Simulation summary

PBEsol run on Ni, (001) film, about 9 Å thick, with Ru for the outermost Ni finished: workfunction = 5.31 eV
PBEsol run on tantalum carbide, (001)-oriented slab, ~9 Å thick finished: workfunction = 3.61 eV
r2SCAN run on (100) PtNiSi2 surface (Pmn2_1), 5.2 Å thick finished: workfunction = 4.77 eV
PBE+D3(BJ) run on yttrium monochloride (R-3m), free-standing 2D crystal, N = 3 layers finished: workfunction = 4.76 eV
WC run on ZnPb (Pm-3m), (110) surface, 15.5 Å film finished: workfunction = 3.84 eV
BLYP run on CoNiSi4 (P4/mmm), (101) surface, 6.2 Å film finished: workfunction = 4.48 eV
PW91 run on FeSi-type OsSi (P213), (001) surface, 9.6 Å film finished: workfunction = 4.93 eV
PBE run on (11-20) TiTaSi2 surface (R-3m), 7.2 Å thick finished: workfunction = 4.52 eV
RPBE run on (001) tantalum disilicide surface (I4/mmm), 8.2 Å thick finished: workfunction = 4.08 eV [observed: TaSi2 (P6222): work function = 4.71 eV (298 K)]
r2SCAN run on SrGaAl2Si (P-3m1), (11-20) surface, 4.2 Å film finished: workfunction = 3.81 eV
PBE run on (010) Nb2AsP surface (Imm2), 5.1 Å thick finished: workfunction = 4.15 eV
LDA run on HfSnS2Se2 (Pm), free-standing 2D crystal, N = 2 layers (remark: doubtful) finished: workfunction = 6.08 eV
PBEsol run on TaMoN2 (P-3m1), (10-10) surface, 7.5 Å film finished: workfunction = 4.47 eV
r2SCAN run on (010) Ag2CuSn surface (Pm), 16.0 Å thick finished: workfunction = 4.48 eV
PBEsol run on MnZn (Pm-3m), (110) surface, 8.3 Å film finished: workfunction = 4.72 eV
AM05 run on titanium monosulfide, (11-20)-oriented slab, ~11 Å thick finished: workfunction = 3.53 eV
LDA run on TaNbW2Mo2 (Amm2), (010) surface, 9.0 Å film finished: workfunction = 4.86 eV
PBEsol run on Si2CGe (P63mc), (10-10) surface, 11.8 Å film finished: workfunction = 5.01 eV
PBEsol run on (110) KIn3 surface (Fm-3m), 5.4 Å thick finished: workfunction = 2.71 eV
PBE run on (110) niobium phosphide surface (I4_1md), 5.9 Å thick finished: workfunction = 3.83 eV
PBE run on NaMo3Se3 (P63/m), (0001) surface, 11.3 Å film finished: workfunction = 4.53 eV
r2SCAN run on (001) pyrite palladium diselenide surface, 15.8 Å thick finished: workfunction = 5.03 eV [observed: PdSe2 (puckered pentagonal layered, Pbca): work function = 4.88 eV (film, 20 layers, Kelvin probe force microscopy)]
vdW-DF-C09 run on (010) CoCuAl2 surface (Pmc2_1), 10.2 Å thick finished: workfunction = 4.31 eV
PBE run on (110) CuSnAs2 surface (I-42d), 8.2 Å thick finished: workfunction = 4.75 eV